Compound; Symmetry; Case; Functional; Average volume per atom [Å^3/atom]; lab value
MgCdZn2O4; I4/mmm, #139; -; MACE-MPA-0 (machine-learned potential); 11.1; -
Ga3AlN4; P3m1, #156; +3% biaxial strain parallel to (0001); PET-MAD-S 1.6 (machine-learned potential); 11.6; -
1H-CaAlSi; -; +0.5% biaxial strain parallel to (0001); MACE-MPA-0 (machine-learned potential); 22.5; -
C15 SrPt2; -; -; PBEsol; 19.4; -
smithsonite (zinc carbonate); R-3c, #167; uniaxial strain ε = -3.6% along [0001]; AM05; 9.2; unstrained ZnCO3 (R-3c): volume = 9.39 Å³/atom (diffraction)
Al3P2As; P3m1; +0.5% uniaxial strain along [0001]; PET-OMAD-S+D3(BJ) (machine-learned potential); 20.8; -
cubic titanium carbide; -; -; GFN1-xTB (tight binding); 9.8; volume = 10.13 Å³/atom (diffraction)
PbGeSi14; P-4m2, #115; -; r2SCAN; 21.2; -
TiWTe8; P422; -; PET-OMat-S (machine-learned potential); 29.1; -
magnesium metastannate; Pm-3m, #221; -; CHGNet 0.3.0 (machine-learned potential); 13.1; -
TaOSe; Pmn21; -; PBEsol; 16.5; -
NbWSe2Te2; P-6m2, #187; -; rev-vdW-DF2; 23.5; -
LaYSc2O6; P4/mmm; -; SevenNet-0 (machine-learned potential); 13.3; -
Co2PtNiSi4; Pm, #6; uniaxial strain ε = -2.4% along [010]; PBEsol; 12.3; -
InFe2GaO6; P-3m1, #164; +0.75% biaxial strain parallel to (10-10); PBE; 11.5; -
PZT 50/50; P4mm, #99; +1.2% biaxial strain parallel to (110); PET-MAD-S 1.6 (machine-learned potential); 13.8; -
RuPtNi2Ge4; Pm, #6; +1.2% biaxial strain parallel to (001); PBEsol; 14.6; -
ScInO3; R32, #155; +2% biaxial strain parallel to (0001); SevenNet-0 (machine-learned potential); 12.9; -
CdZnSeTe; Pmm2, #25; -1% biaxial strain parallel to (001); rev-vdW-DF2; 29.4; -
Hf2ZrSnO8; Pmm2, #25; -; PBE; 11.5; -
IGZO; R3m, #160; -0.75% biaxial strain parallel to (0001); PBE+D3(BJ); 12.0; -
bismuth oxyfluoride; Fddd, #70; -; LDA; 15.1; BiOF (P4/nmm): volume = 14.66 Å³/atom (diffraction)
Al2AsSb; P3m1; -; PET-MAD-S 1.6 (machine-learned potential); 26.2; -
ScAlN2; P4/mmm; -; PBE; 10.2; -